Computed values

RhZr4Ge [I422], Nb_Zr defect, site fraction 1/16 by r2SCAN+SOC (remark: doubtful: it includes the strain energy of another functional's geometry) → ΔE_sub 0.57 eV
elemental rubidium [I4/mmm] by HISS → average DOS within approximately ±0.2 eV of the Fermi level 0.805 states/eV per atom, Fermi velocity averaged over the Fermi surface 8.393 10⁵ m/s
Cu3MgSr2As4 [P-4m2], Ge_As defect (site 2 of 3), site fraction 1/16 by r2SCAN+rVV10 → average DOS within approximately ±0.4 eV of the Fermi level 0.169 states/eV per atom
Zr4Ti2Ni9 [Cm] by PBEsol → average DOS within approximately ±0.4 eV of the Fermi level 0.816 states/eV per atom
Ti3HfC2Si2 [Pm], neutral Va_Si defect (10-fold site), 32 atoms per supercell by PBEsol → average DOS within approximately ±0.4 eV of the Fermi level 0.455 states/eV per atom
magnesium germanium nitride [I-42d], (110) face, 6.6-Å-thick slab by rev-vdW-DF2 (remark: doubtful: it includes the strain energy of another functional's geometry) → γ_surf 1.96 J/m²
NiCs2Br5 [I4mm], (100) face, 7.5-Å-thick slab by r2SCAN+rVV10 → total magnetic moment per atom 0.12 Bohr magnetons per atom
Nb2TiSi3Ge3 [C2] by HSE03 → computed bandgap energy 0.00 eV
MnBaP [P4/nmm], (100) face, 9.4-Å-thick slab by HSE06 → total magnetic moment per atom 0.86 Bohr magnetons per atom
MgCd4S5 [I-4m2] by PET-OMat-S+D3(BJ) (machine-learned potential) → isotropic shear modulus μ (Hill approximation) 16.68 GPa, aggregate Young's modulus Y (VRH) 45.68 GPa, C11 86.62 GPa, C12 36.90 GPa, C13 52.03 GPa, C33 68.52 GPa
Sn3Yb, slab model of the (111) surface, thickness ≈ 11 Å, Pb substituted for the outermost Sn by HSE06 → vacuum work function 3.65 eV
RuCoSrGe2 [I-4m2], (100) face, 8.2-Å-thick slab by TM → electron affinity χ 3.95 eV
trimanganese dinitride [I4/mmm], F_N defect, site fraction 1/16 by HSE06 → total magnetic moment per cell 0.790 μB, largest local magnetic moment (spin contribution) 3.698 μB
Al2AsBi [I-42d], (110) face, 10.6-Å-thick slab by MS0 → electron affinity χ 4.24 eV
GaInMg2 [P4/mmm], neutral In_Mg defect, vs. pure elements, 32 atoms/cell by PET-MAD-S 1.6 (machine-learned potential) → formation enthalpy 0.27 eV
Ag2Pd5Zr [I4/mmm], (100) face, 10.1-Å-thick slab by PBEsol → γ_surf 1.75 J/m²
Y3Sc2InN6 [C2/m], (100) surface, 15.0 Å film by r2SCAN → electron affinity χ 2.60 eV
orthorhombic barium indium oxide, Cd_In defect (6-fold site), site fraction 1/8 by r2SCAN → computed widest DOS gap near the Fermi level EF 1.431 eV, computed energy of the lowest unoccupied state relative to the highest occupied state 0.000 eV [expt.: Ba2In2O5 (Ima2): optical gap 2.94 eV (at an unstated temperature, by diffuse reflectance spectroscopy, on a polycrystal)]
pyrite-type PdN2 [Pa-3], Ti substituting for Pd, 1 in 16 by r2SCAN+D3(BJ) → ΔE_sub -2.28 eV
In2Hf [Cmmm] by PBEsol → average volume per atom 21.2 Å^3/atom
InAl4P2As3 [Imm2], (100) surface, 4.0 Å film by PBEsol+D3(BJ) → electron affinity χ 3.50 eV
Sb6S4Te5 [Cm], 2D form, 1L by mBEEF → computed Eg (direct) 0.989 eV
Zn4CdTe5 [I-4], neutral Va_Zn defect, vs. pure elements, 30 atoms/cell by LDA (remark: doubtful: it includes the strain energy of another functional's geometry) → formation enthalpy 2.51 eV
BiMnS2Br [C2/m], Cd_Mn defect (next to 4 Br and 2 S), site fraction 1/6 by PBEsol+DMFT (remark: not the ground state) → largest paramagnetic-state d-shell local moment at long times 4.840 μB, maximum short-time (τ = 0) d-shell moment 4.857 μB
HfSc4Mg3 [P4/mmm], neutral Va_Sc defect (next to 8 Mg and 4 Sc), vs. pure elements, 32 atoms/cell by r2SCAN+D3(BJ)-ATM → formation enthalpy 1.71 eV
Ag3La5 [P4/mmm], Sr_La defect (next to 8 Ag and 6 La), site fraction 1/20 by r2SCAN → average DOS within approximately ±0.4 eV of the Fermi level 1.096 states/eV per atom
Y2Ge [P31m], neutral Va_Ge defect (site 1 of 2), Y-rich environment, 27 atoms per supercell by HSE06 (remark: doubtful: it includes the strain energy of another functional's geometry) → formation enthalpy 1.40 eV
ZrHfAsP [P-6m2], neutral Hf_Zr defect, 32 atoms per supercell by r2SCAN → mean radial displacement of the defect's first coordination shell (positive outward) -0.017 Å, greatest distance moved by any host atom 0.019 Å
Cu3NiPd4 [P4/mmm], neutral Va_Cu defect (site 3 of 3), 32 atoms per supercell by PBEsol+DMFT → largest paramagnetic-state d-shell local moment at long times 0.913 μB, maximum short-time (τ = 0) d-shell moment 1.060 μB
Ba2CuGa3Ge4 [P-4m2], neutral Ge-on-Ga antisite (5-fold site), 30-atom cell by PBEsol → average DOS within approximately ±0.4 eV of the Fermi level 0.334 states/eV per atom
GaInAgLa [F-43m], (110) face, 10.0-Å-thick slab by WC (remark: doubtful: it includes the strain energy of another functional's geometry) → γ_surf 0.91 J/m²
Ni3Si [Pm-3m], Cr substituting for Ni, 1 in 24 by r2SCAN → ΔE_sub 0.75 eV